Computed values

PBEsol0 gives HfO8Si2Sn (I-4m2, no. 119) a calculated largest gap near E_F of 5.018 eV and a calculated energy gap between occupied and unoccupied states of 5.018 eV.
hybrid DFT (HSE06) gives substitutional Fe on the Ti site (Fe_Ti) (site 2 of 2) in BST 50/50 (BaSrTi2O6) (R3m, no. 160) (site fraction 1/8) (remark: doubtful) a calculated largest gap near E_F of 1.496 eV. Measurements on Ba0.5Sr0.5TiO3 (alloy, Pm-3m) find an optical gap of 3.2 eV (film, spin-coated at 8000 rpm on Si, annealed at 850 C, Tauc plot from reflectance).
HSE06@PBE gives Cd6SSe2Te3 (P3m1, no. 156) a calculated largest gap near E_F of 0.863 eV and a calculated energy gap between occupied and unoccupied states of 0.863 eV.
HSE06@PBE gives Ga substituting for B in BSb (F-43m) (1 in 27) a calculated largest gap near E_F of 1.146 eV and a calculated energy gap between occupied and unoccupied states of 1.146 eV.
DFT-PBEsol predicts that substitutional S on the As site (S_As) (site 3 of 4) in Al5As6Ga (Pmm2, no. 25) (site fraction 1/24) has a calculated largest gap near E_F of 1.334 eV and a calculated energy gap between occupied and unoccupied states of 0.000 eV.
hybrid DFT (HSE06) gives Sb substituting for S (next to 3 Sn) in HfSn3S8 (R-3m) (1 in 32) a calculated largest gap near E_F of 0.644 eV, a calculated energy gap between occupied and unoccupied states of 0.644 eV, a total spin moment per cell of 1 Bohr magnetons and a maximum atom-resolved spin moment of 0.245 Bohr magnetons.
DFT-PBE gives substitutional Nb on the Zr site (Nb_Zr) (site 2 of 2) in ordered Hf0.25Zr0.75O2 (Pmm2, no. 25) (site fraction 1/6) a calculated largest gap near E_F of 3.320 eV and a calculated energy gap between occupied and unoccupied states of 0.000 eV.
PBE+D3(BJ) gives ordered MoS1.75Se0.25 (P3m1, no. 156) a calculated largest gap near E_F of 0.613 eV and a calculated energy gap between occupied and unoccupied states of 0.613 eV.
hybrid DFT (HSE06) predicts that ordered MoS0.5Te1.5 (P3m1, no. 156) has a calculated largest gap near E_F of 0.697 eV and a calculated energy gap between occupied and unoccupied states of 0.697 eV.
HSE06@PBE gives substitutional Na on the K site (Na_K) in BrKO3 (R3m, no. 160) (site fraction 1/7) a calculated largest gap near E_F of 5.012 eV and a calculated energy gap between occupied and unoccupied states of 5.012 eV.
WC gives a neutral H interstitial in CuCrS2 (R3m) (28-atom cell) (remark: doubtful: the moment doesn't fit the electron count, so bands are partly filled on this k-mesh) a calculated largest gap near E_F of 0.334 eV and a calculated energy gap between occupied and unoccupied states of 0.000 eV. In experiments on CuCrS2 (R3m), the band gap is 0.83 eV (nanostructure, UV-vis-NIR absorption).
DFT (r2SCAN) predicts that Al3As3GaSb (R3m, no. 160) has a calculated largest gap near E_F of 0.968 eV and a calculated energy gap between occupied and unoccupied states of 0.968 eV.
HSEsol predicts that trilithium antimonide (Li3Sb) (P63/mmc, no. 194) has a calculated largest gap near E_F of 0.867 eV and a calculated energy gap between occupied and unoccupied states of 0.867 eV. In experiments on it, the band gap is 1.0 eV (α, Na3As type, thermal gap, approximate).
WC gives substitutional Sr on the K site (Sr_K) in KNaSe (F-43m, no. 216) (x_Sr = 25%) a calculated largest gap near E_F of 1.516 eV and a calculated energy gap between occupied and unoccupied states of 0.000 eV.
DFT-PBE predicts that a neutral Si-on-N antisite defect (Si_N) in willemite-II trisilicon tetranitride (supercell of 28 atoms) has a calculated largest gap near E_F of 1.802 eV and a calculated energy gap between occupied and unoccupied states of 0.373 eV. In the lab, undoped Si3N4 (amorphous) shows a band gap of 5.0 eV (298 K).
PBE+D3(BJ) gives substitutional S on the Se site (S_Se) (next to 3 Sb) in BiBr2SbSe2 (P21/m, no. 11) (site fraction 1/8) a calculated largest gap near E_F of 1.281 eV and a calculated energy gap between occupied and unoccupied states of 1.281 eV.
DFT-PBE predicts that F substituting for O in MgO (Fm-3m) (1 in 27) has a calculated largest gap near E_F of 4.146 eV and a calculated energy gap between occupied and unoccupied states of 0.000 eV. Experiment gives undoped MgO (Fm-3m) a band gap of 7.8 eV.
DFT (r2SCAN) predicts that substitutional Mg on the Ga site (Mg_Ga) in ordered Al0.75Ga0.25N (Pm-3m, no. 221) (site fraction 1/4) has a calculated largest gap near E_F of 3.982 eV and a calculated energy gap between occupied and unoccupied states of 0.000 eV. Measurements on Al0.75Ga0.25N (alloy, wurtzite, P63mc) find a band gap of 5.25 eV (film, 300 K, deep-UV photoluminescence).
MS2 gives In3Al2P5 (Cm) a calculated largest gap near E_F of 1.545 eV and a calculated energy gap between occupied and unoccupied states of 1.545 eV. As measured, In3Al2P5 (alloy, P63mc) has a band gap of 2.23 eV (nanostructure, 300 K, photoluminescence).
PBE0 predicts that a neutral O vacancy in Sc4O3S3 (R32) (30-atom cell) (remark: doubtful) has a calculated largest gap near E_F of 1.682 eV.
hybrid DFT (HSE06) gives substitutional Te on the I site (Te_I) (site 1 of 2) in 4H-cadmium(II) iodide (site fraction 1/16) a calculated largest gap near E_F of 2.132 eV, a calculated energy gap between occupied and unoccupied states of 0.000 eV and a maximum atom-resolved spin moment of 0.378 Bohr magnetons. In experiments on undoped CdI2 (P63mc), the band gap is 3.47 eV (an indirect gap, at an unstated temperature, from the absorption edge).
hybrid DFT (HSE06) predicts that neutral interstitial O (O_i) in cadmium metaarsenate (CdAs2O6) (P-31m, no. 162) (supercell of 27 atoms) has a calculated largest gap near E_F of 3.051 eV and a calculated energy gap between occupied and unoccupied states of 3.051 eV.
hybrid DFT (HSE06) predicts that a neutral As vacancy (site 1 of 4) in Ga3AlAs4 (P3m1) (32-atom cell) has a calculated largest gap near E_F of 0.404 eV and a calculated energy gap between occupied and unoccupied states of 0.000 eV. In experiments on Ga0.75Al0.25As (alloy, F-43m), the band gap is 1.81 eV (film, 300 K, direct, reflectivity).
HSE06@PBE gives a neutral S vacancy in antifluorite Li2S (Fm-3m) (48-atom cell) a calculated largest gap near E_F of 2.386 eV and a calculated energy gap between occupied and unoccupied states of 1.828 eV.
SCAN gives O substituting for N (site 4 of 4) in In3AlN4 (P3m1) (1 in 16) a calculated largest gap near E_F of 0.337 eV and a calculated energy gap between occupied and unoccupied states of 0.000 eV.
HSE06@PBE gives Sn2SSe3 (P3m1) a calculated largest gap near E_F of 1.215 eV and a calculated energy gap between occupied and unoccupied states of 1.215 eV.
hybrid DFT (HSE06) gives a 2D sheet of germanium carbide (GeC) a calculated largest gap near E_F of 2.849 eV and a calculated energy gap between occupied and unoccupied states of 2.849 eV.
hybrid DFT (HSE06) predicts that InO7ScSi2 (C2, no. 5) has a calculated largest gap near E_F of 5.477 eV and a calculated energy gap between occupied and unoccupied states of 5.477 eV.
PBE0@PBE gives Li8BC7 (P-1) (middle pair) a calculated largest gap near E_F of 3.884 eV and a calculated energy gap between occupied and unoccupied states of 3.884 eV.
HSE06@PBE predicts that a neutral S-on-Te antisite defect (S_Te) in Mg4SSe2Te (Cm, no. 8) (supercell of 32 atoms) has a calculated largest gap near E_F of 2.997 eV and a calculated energy gap between occupied and unoccupied states of 2.997 eV.
DFT (LDA) predicts that substitutional Te on the As site (Te_As) (site 3 of 5) in ordered In0.4Al0.6As (R3m, no. 160) (x_Te = 6.67%) has a calculated largest gap near E_F of 0.450 eV and a calculated energy gap between occupied and unoccupied states of 0.000 eV.
DFT (LDA) predicts that substitutional Ta on the W site (Ta_W) in ordered W0.5Mo0.5Se2 (P-6m2, no. 187) (site fraction 1/4) has a calculated largest gap near E_F of 0.637 eV and a calculated energy gap between occupied and unoccupied states of 0.000 eV. In the lab, W0.5Mo0.5Se2 (monolayer, P63/mmc) shows an optical gap of 1.65 eV (monolayer, 12 K, photoluminescence).